DFT results

Cd4Se3Te (space group No. 156) (-2.4% (0001) biaxial strain) was studied in PBE, where its volume equals 30.5 Å³/atom. wittichenite Cu3BiS3 was studied in PET-OMAD-S+D3(BJ) (machine-learned potential), where its volume equals 17.0 Å³/atom. When it is measured, the volume is 19.26 Å³/atom (diffraction). Within r2SCAN, LiAgF2 (space group R-3m) is found to have a volume of 11.8 Å³/atom. BaCuP (space group No. 194) (+0.5% uniaxial deformation along [0001]) was studied in LDA, where its volume equals 22.1 Å³/atom. Within PET-OMAD-S (machine-learned potential), Sc5InN6 (space group No. 12) (+0.8% (001) biaxial strain) is found to have a volume of 11.5 Å³/atom. Within PET-MAD-S 1.6 (machine-learned potential), WMoN2 (space group No. 25) is found to have a volume of 10.1 Å³/atom. In2SbBi (space group No. 99) was studied in PBE+D3(BJ), where its volume equals 28.6 Å³/atom. MnFeCoAl (space group No. 216) was studied in PBEsol, where its volume equals 11.1 Å³/atom. Within PET-OMat-S (machine-learned potential), SrZrPd2Sb2 (space group No. 160) is found to have a volume of 25.0 Å³/atom. GeZn2O3 (space group No. 5) was studied in MACE-MPA-0 (machine-learned potential), where its volume equals 12.9 Å³/atom. cubic CsPbBr3 (space group Pm-3m) (+1% biaxial strain in the (111) plane) was studied in PBE, where its volume equals 43.6 Å³/atom. Experimentally, unstrained CsPbBr3 (Pm-3m) has a volume of 40.45 Å³/atom (diffraction). FePt3 (space group No. 123) (-1.6% uniaxial deformation along [001]) was studied in SevenNet-0 (machine-learned potential), where its volume equals 14.6 Å³/atom. Experiment gives unstrained FePt3 (Pm-3m) a volume of 14.42 Å³/atom (diffraction).